Calculated properties

r2SCAN meta-GGA run on Hf2PdSi2 (Immm) finished: density of states within about 0.4 eV of the Fermi level = 0.496 states/eV per atom
r2SCAN meta-GGA run on Co2NiSi3P6 (C2), +2.4% biaxial strain in the (010) plane (remark: without LO-TO splitting) finished: highest zone-center phonon = 515 cm⁻¹
r2SCAN meta-GGA run on trigonal CdTiTeO6 (P312, #149) finished: electron effective mass = 0.52 electron masses
r2SCAN meta-GGA run on HfTi3CN3 (Pm-3m) finished: formation energy = -1.78 eV per atom
GGA-PBEsol run on Si2GeSn (Fmm2), +1.5% uniaxial strain along [001] finished: volume = 25.4 Å³ per atom
r2SCAN meta-GGA run on triclinic Bi2In2S5O (P1, #1) finished: density = 5.843 g/cm³, mean distance to the nearest neighbour = 2.382 Å, lattice constant a = 6.467 Å, lattice constant b = 6.640 Å, lattice constant c = 6.862 Å, mean distance from O to its 4 nearest neighbours = 2.524 Å
r2SCAN meta-GGA run on tetragonal Ti4RuPd (P4/mmm, #123) (remark: without LO-TO splitting) finished: highest zone-center phonon = 334 cm⁻¹
HSE06 hybrid DFT run on rhombohedral MgHg2Sn2Se5 (R3m, #160) finished: volume = 24.4 Å³ per atom
HSE06 hybrid DFT run on trigonal Pt3Pd2Cu (P-3m1, #164) finished: formation energy = -0.10 eV per atom
GGA-PBEsol run on trigonal KInO2 (P-3m1, #164) finished: electron effective mass = 0.31 electron masses
HSE06 hybrid DFT run on TlMgInCl6 (P312) finished: lowest optical phonon at the zone centre (negative if imaginary) = 35.77 cm⁻¹
TASK run on monoclinic K3Tl2InO6 (C2/m, #12) finished: electron effective mass = 0.46 electron masses
HLE17 run on Na2BeGeS4 (I-4) finished: electron effective mass = 3.22 electron masses
HSE06 hybrid DFT run on hexagonal MoN (molybdenum mononitride) (P63/mmc, #194), P = 6 GPa finished: volume = 9.6 Å³ per atom; vs measured: MoN (P63mc) at ambient pressure: volume = 10.01 Å³/atom (diffraction)
r2SCAN meta-GGA run on trigonal Sn4CGe3 (P3m1, #156) finished: density of states within about 0.2 eV of the Fermi level = 0.242 states/eV per atom
r2SCAN meta-GGA run on tetragonal LaAu5Zn (I-4m2, #119) finished: volume = 19.6 Å³ per atom
HISS run on monoclinic Cd3MgSSe3 (Pm, #6) finished: volume = 27.0 Å³ per atom
BEEF-vdW run on tetragonal ordered Hg0.6Zn0.4Te (I-4m2, #119), uniaxial strain ε = -2.4% along [001] finished: volume = 34.7 Å³ per atom
r2SCAN meta-GGA run on trigonal Co2In2Ge (P-3m1, #164) finished: density = 8.796 g/cm³, mean distance to the nearest neighbour = 2.516 Å, lattice constant a = 4.074 Å, lattice constant c = 5.517 Å, mean distance from the In site to its 11 nearest neighbours = 2.844 Å
PET-OMat-S (machine-learned potential) run on trigonal Al2Tl2SSe3 (P3m1, #156), (0001) plane strained biaxially by -2% finished: lowest optical phonon at the zone centre (negative if imaginary) = 27.64 cm⁻¹
r2SCAN meta-GGA run on rhombohedral FrRuF6 (R-3m, #166) finished: volume = 19.4 Å³ per atom
PET-OMAD-S+D3(BJ) (machine-learned potential) run on B8 barium oxide (remark: without LO-TO splitting) finished: highest zone-center phonon = 429 cm⁻¹; vs measured: BaO (Fm-3m): highest zone-centre phonon = 146 cm⁻¹ (infrared TO mode)
GGA-PBEsol run on orthorhombic Cs2CuCl (Cmcm, #63) finished: volume = 40.1 Å³ per atom
TASK run on trigonal SiBiSe3 (P-31m, #162) finished: electron effective mass = 0.46 electron masses